tetragonal Zr2TiZn (P4_2/mmc, tetragonal) by r2SCAN => ΔHf -0.08 eV/atom
tetragonal Y3Ru2Ni (P4/mmm, tetragonal), (110) in-plane biaxial strain of -1% by PBEsol+DMFT => maximum long-time d-shell magnetic moment in the paramagnetic phase 0.042 μ_B, largest instantaneous d-electron local moment 1.439 μ_B, quasiparticle mass enhancement factor m*/mb 1.118
hexagonal Sr2CoAuP2 (P-6m2, hexagonal) by HSE06 (remark: doubtful: the run may have ended in a false, metastable or unconverged electronic or spin state) => lowest optical phonon frequency at Γ (imaginary shown as negative) -482.0 1/cm
monoclinic ordered Mg0.25Cd0.5Zn0.25S (Pm, monoclinic) by MACE-MPA-0 (machine-learned potential) => cell volume per atom 23.8 Å^3/atom
rhombohedral CdLa2SiO6 (R-3, rhombohedral) by AM05 (remark: doubtful) => harmonic average of the effective mass of holes over crystal directions 1.994 m_0
rhombohedral ordered Sc0.5Al0.5N (R-3m, rhombohedral), under 2.5 GPa by LDA => calculated electronic band gap 0.62 eV
wurtzite CdSe (P63mc) by r2SCAN => cell volume per atom 28.9 Å^3/atom [measured: volume = 28.05 Å³/atom (diffraction)]
BaHfP2O8 (P-3m1) by PBEsol => modulus of rigidity (Hill average) 42.42 GPa, isotropic Young's modulus in the Voigt–Reuss–Hill (VRH) scheme 106.1 GPa, single-crystal elastic constant C11 169.7 GPa, single-crystal elastic constant C12 77.71 GPa, single-crystal elastic constant C13 30.68 GPa
orthorhombic V2N (Pnnm, orthorhombic) by PBEsol+DMFT => maximum long-time d-shell magnetic moment in the paramagnetic phase 0.137 μ_B, largest instantaneous d-electron local moment 1.805 μ_B, quasiparticle mass enhancement factor m*/mb 1.281
monoclinic ordered Sc0.25In0.25Ga0.5N (P2/m, monoclinic), uniaxial strain ∥ [001]: +1% by HSE06 => calculated electronic band gap 1.89 eV
cubic MoNi2 (Fd-3m, cubic) by HSEsol (remark: doubtful: a missing or small moment may come from starting with too little spin, or none) => modulus of rigidity (Hill average) 157.4 GPa, isotropic Young's modulus in the Voigt–Reuss–Hill (VRH) scheme 399.4 GPa, single-crystal elastic constant C11 473.9 GPa, single-crystal elastic constant C12 194.5 GPa, single-crystal elastic constant C44 170.4 GPa
tetragonal Ti3Cu4 (I4/mmm, tetragonal), uniaxial strain ∥ [001]: -0.5% by PBEsol+DMFT => maximum long-time d-shell magnetic moment in the paramagnetic phase 0.370 μ_B, largest instantaneous d-electron local moment 1.698 μ_B, quasiparticle mass enhancement factor m*/mb 1.335
tetragonal ordered In0.5Ga0.5Te (I4/mcm, tetragonal), uniaxial strain ∥ [100]: -1.5% by LDA (remark: without LO-TO splitting) => highest phonon wavenumber at q = 0 (without LO–TO splitting) 223 1/cm
ScGa4N5 (I4/m) by HSE06 => calculated Eg^dir 3.246 eV
orthorhombic ordered In0.5Ga0.5P0.5As0.5 (Pmm2, orthorhombic) by PET-OMAD-S (machine-learned potential) => ΔHf -0.25 eV/atom
monoclinic TaTiC (Cm, monoclinic), keeping the TaVC lattice by r2SCAN => electron-phonon coupling constant λ 0.593, electron mean free path λ (300 K) 2.466 nm